Cu2CdSiS4 [Pmn21], Sb substituting for Si, 1 in 4
functional: optB86b-vdW
remark: doubtful: it includes the strain energy of another functional's geometry
substitution energy: 2.45 eV

Zr4GaSb [P4/mcc], neutral vacant Sb site, 24-atom cell, from the pure elements
functional: PBEsol
defect formation energy: 2.48 eV

Ir2PtNiAl4 [P4mm], neutral Ni-on-Ir antisite (8-fold site), 32-atom cell, from the pure elements
functional: HSE06
remark: doubtful: it includes the strain energy of another functional's geometry
defect formation energy: 1.07 eV

WRh3 [P6_3/mmc], Ag-for-W substitution, 1 in 6
functional: r²SCAN
lattice constant a: 5.463 Å
lattice constant c: 4.371 Å
mean distance from the doped site to its 12 nearest neighbours: 2.757 Å
change in volume per atom: 0.592 %

BaMnP2Se8 [P-3]
functional: SevenNet-l3i5 (machine-learned potential)
volume: 26.7 Å³/atom

alpha-RbN3, Na-for-Rb substitution, 1 in 8
functional: evGW0@PBEsol
calculated widest gap near the Fermi level: 7.226 eV
calculated gap between filled and empty levels: 7.226 eV

Sr2Sb2Te [I4/mmm], (101) slab, 8.3 Å film
functional: HISS
electron affinity: 2.29 eV

TiW2Mn [F-43m], Mo substituting for Mn, 1 in 8
functional: r2SCAN+rVV10
substitution energy: -0.21 eV

TaMoN [P4/nmm], (110) surface, 8.7 Å film
functional: r2SCAN+SOC
work function: 3.76 eV

Hf4C3Ge [P6_3/mmc]
functional: LDA
density of states within about 0.4 eV of the Fermi level: 0.209 states/eV per atom

BiRhBr6 [C2], 2D slab, 1 layer
functional: r2SCAN+D3(BJ)
calculated smallest direct gap: 1.875 eV

Zr4In2N [I4_1/amd]
functional: OFR2
remark: doubtful: it includes the strain energy of another functional's geometry
energy of formation: -0.83 eV/atom

YVO3 [Pnma]
functional: MGGAC
largest spin moment on one atom: 1.853 μB
measured: ordered moment 1.72 μB (low-temperature perovskite phase (below 75 K), single crystal, for V, neutron diffraction magnetic refinement)

Sc6PtTe2 [P-62m]
functional: PBEsol
density of states within about 0.2 eV of the Fermi level: 1.212 states/eV per atom
shear modulus (Hill average): 31.40 GPa
Young's modulus (Hill average): 83.67 GPa
elastic constant C11: 117.9 GPa
elastic constant C12: 86.21 GPa
elastic constant C13: 55.74 GPa

Hf2Ti2BiSb [I4mm]
functional: r²SCAN
volume: 20.7 Å³/atom

Pb2CdSeTe2 [C2/m], neutral Cd vacancy (next to 6 Te), 36-atom cell, from the pure elements
functional: LDA
defect formation energy: 1.26 eV

TiPdAu [I4mm]
functional: LDA
remark: doubtful: it includes the strain energy of another functional's geometry
energy of formation: -0.63 eV/atom

Cs3KNa2P3H3 [R3]
functional: r²SCAN
energy of formation: -0.43 eV/atom

L21 MnPd2Sn, (110) slab, 6.7 Å film
functional: r²SCAN
net moment: 1.17 μB/atom

YScAuAg [F-43m]
functional: r²SCAN
energy of formation: -0.60 eV/atom

SnTe [Pnma], 2D slab, 1 layer
functional: vdW-DF2
calculated smallest direct gap: 1.110 eV
measured: SnTe (ferroelectric distorted rock salt, 1 unit cell thick, Fm-3m): band gap 1.5 eV (few layers, film, 0.63 nm, (001) face, 4.7 K, scanning tunneling spectroscopy)

Ti2MnIr2NiAl2 [P-4m2], Ag-for-Ni substitution, 1 in 4
functional: r2SCAN+SOC
density of states within about 0.4 eV of the Fermi level: 0.374 states/eV per atom

SrAg2GaSn [Imm2], neutral Ag antisite on the Ga site, 25-atom cell
functional: r²SCAN
density of states within about 0.4 eV of the Fermi level: 0.387 states/eV per atom

WO3 [P-42_1m], Ru-for-W substitution, 1 in 8
functional: PBEsol
remark: doubtful
net spin moment of the cell: 0.444 μB
largest spin moment on one atom: 0.181 μB

InAu2Sb [Pmmn], Pb-for-In substitution, 25% Pb
functional: r2SCAN+rVV10
density of states within about 0.4 eV of the Fermi level: 0.379 states/eV per atom

β′-MoO3 [P21/c], Au substituting for Mo (6-fold site), 1 in 8
functional: HSE06
remark: doubtful
substitution energy: 12.38 eV

Y3Au2Al3 [P31m], Cd-for-Au substitution, 1 in 6
functional: PBEsol
substitution energy: 1.38 eV

Cd3SeTe2 [Cc], As substituting for Se, 1 in 6
functional: r²SCAN
substitution energy: 2.06 eV

Ir2ZnAl [Fm-3m], (110) slab, 12.7 Å film
functional: PBEsol
work function: 5.13 eV

In6PAs5 [R3], neutral interstitial O, 24-atom cell, from the pure elements
functional: HSE06
defect formation energy: -1.23 eV

Y3GaCu4O8 [C2/m]
functional: PBEsol
calculated band gap: 1.43 eV

Ti2RuSi2 [P4/mbm], (100) slab, 9.2 Å film
functional: r²SCAN
mean distance to the nearest neighbour: 2.465 Å
distance between the film's outermost nuclei: 8.115 Å
shortest distance between two atoms: 2.374 Å